Calculated properties

Q: What does r2SCAN give for Mg$_{7}$In (space group P-6m2, hexagonal)?
A: The formation energy is -0.05 eV/atom.

Task: estimate the r2SCAN result for LiBaNpN$_{3}$ (space group Cmcm, orthorhombic).
Answer: formation energy -1.19 eV/atom

Q: What does r2SCAN give for Rb₂KZn₂F₇ (space group I4/mmm, No. 139)?
A: The formation energy is -2.85 eV/atom.

Q: What does r²SCAN+U give for Zn$_{2}$CoF$_{6}$ (space group R3, rhombohedral)?
A: The formation energy is -2.45 eV/atom.

Task: estimate the r2SCAN result for LaAu2Zn4 (space group P42/mnm).
Answer: formation energy -0.48 eV/atom

Task: estimate the r2SCAN result for Hf$_{3}$ZnAl$_{2}$ (space group P4/mmm, tetragonal).
Answer: formation energy -0.32 eV/atom

Task: estimate the r²SCAN+rVV10 result for Tl$_{4}$Bi$_{3}$MnS$_{8}$ (space group R-3m, rhombohedral).
Answer: formation energy -0.53 eV/atom

Task: estimate the r2SCAN result for Ta3NbFe2 (space group P4/mmm).
Answer: formation energy 0.01 eV/atom

Task: estimate the r2SCAN result for Cu$_{4}$Zn$_{5}$Ga (space group C2/m, monoclinic).
Answer: formation energy -0.06 eV/atom

Task: estimate the r2SCAN result for CaIr2GaGe (space group P4/nmm).
Answer: formation energy -0.73 eV/atom

Q: What does r²SCAN+U give for Ga-1212 Sr$_{2}$EuCu$_{2}$GaO$_{7}$?
A: The formation energy is -2.31 eV/atom.

Task: estimate the r²SCAN+rVV10 result for Ag$_{6}$MgBr$_{8}$ (space group Fm-3m, cubic).
Answer: formation energy -0.68 eV/atom

Task: estimate the r²SCAN+rVV10 result for BaSrMgAs2 (space group Cmc21).
Answer: formation energy -1.25 eV/atom

Q: What does r2SCAN give for Y$_{6}$Ge$_{2}$PSe$_{3}$ (space group C2/m, monoclinic)?
A: The formation energy is -1.78 eV/atom.

Q: What does r2SCAN give for Sc$_{11}$Ag$_{4}$Zn$_{9}$ (space group Cmmm, orthorhombic)?
A: The formation energy is -0.32 eV/atom.

Task: estimate the r²SCAN+rVV10 result for Ba2PtSe (space group R-3m).
Answer: formation energy -1.53 eV/atom

Q: What does r2SCAN give for Sm$_{2}$Rh$_{3}$Ge (space group R-3m, rhombohedral)?
A: The formation energy is -0.91 eV/atom.

Q: What does r²SCAN+rVV10 give for C$_{13}$H$_{15}$NO (space group P-1, triclinic)?
A: The formation energy is -0.16 eV/atom.

Q: What does r2SCAN give for Ti$_{6}$Ir$_{2}$In (space group C2/m, monoclinic)?
A: The formation energy is -0.52 eV/atom.

Q: What does r²SCAN+rVV10 give for Cs$_{2}$CuScBr$_{6}$ (space group Fm-3m, cubic)?
A: The formation energy is -1.71 eV/atom.

Q: What does r2SCAN give for ScNiZnAl (space group F-43m)?
A: The formation energy is -0.50 eV/atom.

Q: What does r2SCAN give for NbWMo3 (space group C2/m)?
A: The formation energy is -0.05 eV/atom.

Task: estimate the r²SCAN+U+rVV10 result for KMnFeCl6 (space group P312).
Answer: formation energy -1.52 eV/atom

Measurements on LaZn (Pm-3m) find a formation enthalpy of -59.99 kJ/mol, or -0.3109 eV/atom (powder, 298 K, solution calorimetry in liquid tin).
Task: estimate the r2SCAN result for CsCl-type LaZn (space group Pm-3m, cubic).
Answer: formation energy -0.33 eV/atom